DFT results

Fr₂Cd₂Te₂S in C2/m, monoclinic / r2SCAN+SOC / spin-orbit split-off energy: 0.58 eV / spin splitting ΔE_VB: 0.00 meV / α (VB spin splitting): 0.00 eV Å / SOC-induced conduction-band spin splitting: 0.00 meV / spin-splitting coefficient α for conduction electrons: 0.00 eV Å
Ho(CH3ON)2(HCO2)3 in C2 / DFT-r2SCAN / atomic volume: 10 Å³/atom; vs lab value: volume 9.94 Å³/atom (293 K, diffraction)
CdTl₂SnPo₄ in I4̄2m, tetragonal / r2SCAN+rVV10 / ΔE_f: -0.3 eV/atom
Na₆Fe₂(CO₃)₄(SO₄) in Fddd, orthorhombic / r2SCAN+U / atomic volume: 12 Å³/atom; vs lab value: Na6Fe2(CO3)4(SO4) (Fd-3): volume 11.73 Å³/atom (diffraction)
Ba3Pd4Al4 in Cmcm / DFT-r2SCAN / Ba 5d projected DOS at the Fermi level (states/eV per Ba atom): 0.58 / Pd 4d projected DOS at the Fermi level (states/eV per Pd atom): 0.17 / Al 3p projected DOS at the Fermi level (states/eV per Al atom): 0.58
Na₂NiH₆ in Fm3̄m, cubic / DFT-r2SCAN / closest Ni–H contact distance: 1.49 Å / closest Na–H contact distance: 2.50 Å
Ta₃Nb₂W in Imma, orthorhombic / DFT-r2SCAN / atomic volume: 18 Å³/atom
NpPtSb in F4̄3m, cubic / DFT-r2SCAN / electron density-of-states effective mass: 0.055 m0 / effective conduction band density of states (300 K): 3.2e+17 per cm³ / spacing of the two lowest conduction bands in the spin channel of the CBM: 0.24 eV / m_h*: 0.37 m0 / hole density-of-states effective mass: 0.81 m0 / N_v at room temperature: 1.8e+19 per cm³
CeZnF₆ in R3̄, rhombohedral / DFT-r2SCAN / energy difference between the first and second conduction bands: 0.20 eV / m_h*: 3.2 m0 / hole density-of-states effective mass: 15 m0 / N_v at room temperature: 1.4e+21 per cm³ / energy spacing of the two uppermost valence bands: 0.00 eV
Ti₆AuIn in Pm3̄, cubic / DFT-r2SCAN / Ti 3d projected DOS at the Fermi level (states/eV per Ti atom): 1.07 / Au 5d projected DOS at the Fermi level (states/eV per Au atom): 0.088 / In 5s projected DOS at the Fermi level (states/eV per In atom): 0.019 / In 5p projected DOS at the Fermi level (states/eV per In atom): 0.21
Y₆C₂ON₂ in C2/m, monoclinic / DFT-r2SCAN / atomic volume: 17 Å³/atom
NaGaCl₂F₂ in Cmcm, orthorhombic / DFT-r2SCAN / atomic volume: 20 Å³/atom
Y₆MgRh₂ in Immm, orthorhombic / DFT-r2SCAN / Rh–Rh nearest-neighbor distance: 2.69 Å / closest Y–Rh contact distance: 2.72 Å / closest Y–Mg contact distance: 3.13 Å
Cs₂SrV₃F₁₂ in C2/m, monoclinic / r2SCAN+U / effective mass of electrons: 6.90 m0
Ca₂LaSbO₆ in P2₁/c, monoclinic / DFT-r2SCAN / average Bader volume of Ca: 12.2 Å3 / average Bader volume of La: 18.4 Å3 / average Bader volume of Sb: 9.0 Å3 / average Bader volume of O: 14.7 Å3
Ti3GaB4 in Pmmm / DFT-r2SCAN / 2p orbital population per B atom (occupied states): 2.6 / B 2p-band center vs. E_F (occupied states): -5.03 eV
(NH₄)₂CrF₅·6H₂O in P3̄c1, trigonal / DFT-HSE06 / calculated direct band gap: 6.00 eV
Ba₅RhAu₂ in C2/c, monoclinic / DFT-r2SCAN / Ba 5d projected DOS at the Fermi level (states/eV per Ba atom): 0.74 / Rh 4d projected DOS at the Fermi level (states/eV per Rh atom): 0.15 / Au 5d projected DOS at the Fermi level (states/eV per Au atom): 0.029
Zr₆WGa₂ in P6̄2m, hexagonal / DFT-r2SCAN / 4d orbital population per Zr atom (occupied states): 3.0 / Zr 4d-band center vs. E_F (occupied states): -1.56 eV / 5d orbital population per W atom (occupied states): 5.1 / W 5d-band center vs. E_F (occupied states): -2.07 eV / 4s orbital population per Ga atom (occupied states): 1.2 / Ga 4s-band center vs. E_F (occupied states): -6.39 eV
KV₂(P₂O₇)₂ in P1̄, triclinic / r2SCAN+U / Drude plasma energy ħΩ_p: 0.43 eV / RMS Fermi velocity: 0.96 ×10⁵ m/s / ρ_0 × λ: 283 ×10⁻¹⁶ Ω m² / smallest principal plasma frequency: 0.10 eV / Drude plasma energy (maximum over directions): 0.67 eV / ρ_0λ along the best axis: 123 ×10⁻¹⁶ Ω m²
YNi₄Pd₈ in I4/mmm, tetragonal / DFT-r2SCAN / logarithmic derivative of the magnetic moment with respect to volume: 0.71 / B: 166 GPa
MgIn₂SnO₆ in R3, rhombohedral / DFT-r2SCAN / m* of holes parallel to the (001) plane: 3.1 m0 / hole effective mass along [001]: 3.0 m0
MgCoSi₂O₆ orthopyroxene / DFT-HSE06 / calculated direct band gap: 4.97 eV
RhPt₆Zn in P4/mmm, tetragonal / DFT-r2SCAN / average interband ε₂ between 800 and 2500 nm: 61
LaPd₄Ag₂ in I4/mmm, tetragonal / DFT-r2SCAN / bulk modulus B_0: 122 GPa
Sc₅Tc₂O₁₂ in C2/m, monoclinic / DFT-HSE06 / calculated VBM–CBM gap: 1.4 eV
MnRuAs in P6̄2m, hexagonal / DFT-r2SCAN / Mn 3d projected DOS at the Fermi level (states/eV per Mn atom): 0.16 / Ru 4d projected DOS at the Fermi level (states/eV per Ru atom): 0.31 / As 4s projected DOS at the Fermi level (states/eV per As atom): 0.013 / As 4p projected DOS at the Fermi level (states/eV per As atom): 0.077
K3TlFe2Cl9 in Cm / r2SCAN+U+rVV10 / magnetic moment: 0.1 μB per atom
Sr₂Pd₅Ga₄ in Fmmm, orthorhombic / DFT-r2SCAN / ΔE_f: -0.8 eV/atom
Cu₂HfSe₃ in P2₁/m, monoclinic / r2SCAN+rVV10 / single-crystal elastic constant C11: 35.3 GPa / single-crystal elastic constant C12: 18.5 GPa / single-crystal elastic constant C13: 21.1 GPa / single-crystal elastic constant C22: 129 GPa / single-crystal elastic constant C23: 25.3 GPa / single-crystal elastic constant C33: 74.1 GPa
Y(SH)S in P2₁/m, monoclinic / r2SCAN+SOC / spin splitting ΔE_VB: 0.00 meV / α (VB spin splitting): 0.00 eV Å / SOC-induced conduction-band spin splitting: 0.00 meV / spin-splitting coefficient α for conduction electrons: 0.00 eV Å
Y₄O₄Te₃ in Amm2, orthorhombic / DFT-r2SCAN / energy above the convex hull: 105 meV/atom / crystal binding energy relative to isolated atoms: 6.00 eV/atom / theoretical density: 5.96 g/cm3 / formation energy with SOC: -2.850 eV/atom